Computed values

Within PET-OMAD-S (machine-learned potential), Mg3As2 in C2/m is found to have a volume of 21 Å³/atom. As measured, Mg3As2 (Pn-3m) has a volume of 22.70 Å³/atom (diffraction).
Within PBE0, c-BP (-1.5% equibiaxial strain in (001)) is found to have a theoretical smallest direct gap of 5.026 eV. Measurements on BP (F-43m) find a smallest direct gap of 4.25 eV (film, photo- and electroreflectance).